Computed values

According to GGA-PBEsol, Al$_4$Ga$_4$N$_3$As$_5$ (No. 6) has a volume of 18 Å^3/atom.
At the r²SCAN level, VTaO$_5$ (No. 10) (at 10 GPa) shows a volume of 12 Å^3/atom. As measured, VTaO5 (Pnma) at ambient pressure has a volume of 16.19 Å³/atom (diffraction).
According to r²SCAN, CuPt-ordered In$_{0.5}$Ga$_{0.5}$P (No. 160) (remark: doubtful: it includes the strain energy of another functional's geometry) has a formation energy of -0.4 eV per atom.
According to Stillinger-Weber (force field), Cd2ZnS2Se (Imm2) (-2.4% biaxial strain in the (010) plane, other dimensions held) has a strain energy per atom of 14.55 meV atom⁻¹ and a half-trace of the in-plane stress tensor (compression negative) of -4.170 GPa.
At the PET-OMAD-S (machine-learned potential) level, AlGa$_2$InP$_4$ (No. 8) shows a formation energy of -0.4 eV per atom.
According to GGA-PBEsol, MnSbO3 (R3m) (-3% biaxial strain in the (0001) plane, other dimensions held) has a maximum local spin moment of 3.592 μ_B, a strain energy per atom of 22.94 meV atom⁻¹ and a half-trace of the in-plane stress tensor (compression negative) of -9.789 GPa.
At the GGA-PBEsol level, MnPb$_4$S$_2$Te$_3$ (No. 12) (under biaxial strain of +3% in the (001) plane) shows a longest Mn bond length in the first coordination shell of 3.163 Å and a perpendicular strain ε$_⊥$ along the (001) normal of -1.391 %.
At the PET-OMat-S (machine-learned potential) level, Pd2Ni6GeSi7 (Pm) shows a formation energy of -0.4 eV per atom.
At the HSE06@PBE level, CdBaSbF (No. 129) shows a calculated band-gap energy of 0.8 eV.
According to GW (G₀W₀@LDA), WS2 (P63/mmc) (+1% biaxial strain in the (0001) plane) has a calculated band-gap energy of 1.3 eV. Experiment gives unstrained WS2 (P63/mmc) a band gap of 1.4 eV (indirect, bulk).
According to r²SCAN+D3(BJ), RuBr3 (P63/mcm) (+1.2% biaxial strain in the (0001) plane) has a perpendicular strain ε$_⊥$ along the (0001) normal of -0.207 %.
At the vdW-DF-C09 level, ordered AlAs$_{0.75}$Sb$_{0.25}$ (No. 38) shows a conduction-band effective mass of 0.15 m0.